Calculated properties

* HfVN2 (P4/mmm), constrained to the HfNbN2 lattice: PBE net magnetic moment 0.4 μB/atom
* Gd3AuCu2 (Fd-3m): PBE+U net magnetic moment 3.8 μB/atom
* FeCoNi2 (F-43m): revPBE net magnetic moment 1.4 μB/atom
* L21 TiCo2Sn, +2% uniaxial deformation along [110]: PBE net magnetic moment 0.5 μB/atom; vs measured: unstrained TiCo2Sn (full Heusler, Fm-3m): saturation moment per atom = 0.49 μB
* barium ferroniobate (P4/mmm), applied [100]–[001] shear of +3.6%: PBE net magnetic moment 0.4 μB/atom
* Mn3FePd3Ni (Imm2), +1.5% uniaxial deformation along [100]: PBE (remark: not the ground state) net magnetic moment 2.0 μB/atom
* Mn2SnSi (P-6m2): PBE net magnetic moment 0.9 μB/atom
* RhCo4 (R-3m), +0.5% uniaxial strain along [0001]: PBEsol net magnetic moment 1.4 μB/atom
* Fe5Pt2Ni3 (P4/mmm): WC net magnetic moment 1.6 μB/atom
* Ba2FeSnO6 (P4/mmm): PBE net magnetic moment 0.4 μB/atom
* dicobalt boride (I4/mcm), +3% (001) biaxial strain, out-of-plane dimension fixed: LDA (remark: doubtful) net magnetic moment 0.5 μB/atom; vs measured: unstrained Co2B (I4/mcm): saturation moment per atom = 0.5222 μB (single crystal, easy-axis spontaneous magnetization from Arrott-Belov plots)
* manganese aluminum (Pm-3m): PBEsol net magnetic moment 0.9 μB/atom
* Ca2CuFeO4 (P4/mmm): HSE06 net magnetic moment 0.4 μB/atom
* half-Heusler NiMnSb (F-43m), +2.4% uniaxial deformation along [001]: PBEsol net magnetic moment 1.3 μB/atom; vs measured: unstrained NiMnSb (F-43m): saturation moment per atom = 1.283 μB
* Mg3V9FeSi5 (P-62m): PBE net magnetic moment 0.1 μB/atom
* Co6PtNi (P-6m2), uniaxial strain ∥ [11-20]: +2%, transverse dimensions constant: BLYP net magnetic moment 1.4 μB/atom
* lead ferrotantalate (P4/mmm): LDA (remark: not the ground state) net magnetic moment 0.3 μB/atom
* Sr2ZrVO6 (P4/mmm), +1.5% biaxial strain in the (001) plane: WC net magnetic moment 0.1 μB/atom
* SrMnCO2 (Pmmm), +2% uniaxial strain along [100]: r²SCAN net magnetic moment 0.0 μB/atom
* LuFePt (Imma), on the lattice of GdFePt: PBE net magnetic moment 0.8 μB/atom
* Nb3VN4 (Pm-3m): PBE net magnetic moment 0.1 μB/atom
* Co3PdB2 (Fmm2): r²SCAN net magnetic moment 0.7 μB/atom
* CdMnSe2 (C2/m), (010) plane strained biaxially by -1%: PBEsol net magnetic moment 0.0 μB/atom
* RuCo3Si4 (R3): TPSS net magnetic moment 0.1 μB/atom
* Ta2WFeB3 (Cmcm): PBE net magnetic moment 0.0 μB/atom
* TiNb3Co4 (P4/mmm): PBEsol net magnetic moment 0.8 μB/atom
* CaNiZnF6 (P-31c): r²SCAN net magnetic moment 0.2 μB/atom
* RbTiOSe (Pmm2): PBE net magnetic moment 0.2 μB/atom
* La2MnSnO6 (Fm-3m), at a pressure of 10 GPa: HSE06 net magnetic moment 0.5 μB/atom
* KMoIn2F6 (Fm-3m): r²SCAN net magnetic moment 0.3 μB/atom
* Co7GeSi (P3m1), at 9 GPa: WC net magnetic moment 0.9 μB/atom
* Co2CuAl (P-6m2), on the lattice of Co2AgAl: MS2 (remark: doubtful) net magnetic moment 0.9 μB/atom